Compound, Symmetry, Case, expt., Functional, Remark, Result
HfZr3CN3, R3m, +1.5% uniaxial strain along [1-100], -, r2SCAN, -, density of states within about 0.2 eV of the Fermi energy 0.301 states/eV per atom; energy relative to the unstrained structure 3.244 meV per atom; uniaxial normal stress (compression negative) 5.723 GPa
ScBiO3, "Cc, #9", "(100) biaxial strain, ε∥ = -3.6%, ε⊥ = 0", -, PET-MAD-S 1.6 (machine-learned potential), doubtful, energy relative to the unstrained structure 27.34 meV per atom; average of the two in-plane principal stresses (tension taken as positive) -9.751 GPa
NaCO2, P21/c, -0.5% uniaxial strain along [010], "unstrained NaCO2 (P21/c): volume = 11.71 Å³/atom (140 K, diffraction)", PBEsol, -, mean atomic volume 12 Å3/atom
ordered Zr0.5Ti0.5Se2, "P2/m, #10", -1.2% equibiaxial strain in (100), -, PBE+D3(BJ), -, energy relative to the unstrained structure 2.809 meV per atom; average of the two in-plane principal stresses (tension taken as positive) -1.594 GPa
TiPtSi, "F-43m, #216", "[001] axis strained by +1%, remaining dimensions unchanged", -, PBE, -, static dielectric constant ε0 24
Pt3NiSi4, "Pm, #6", +1% equibiaxial strain in (001), -, PBE, -, lattice constant a 5.555 Å; b-axis length 3.605 Å; lattice parameter c 5.891 Å; density 10.64 g/cm3; avg. NN distance rNN 2.392 Å; shortest Si nearest-neighbour distance 2.367 Å
Na2ThN2, P-3, at 6 GPa, -, r2SCAN, -, theoretical E_gap 2.5 eV
LaAlSe3, "I-4m2, #119", -, -, PBEsol, without LO-TO splitting, top zone-centre optical mode 358 cm⁻¹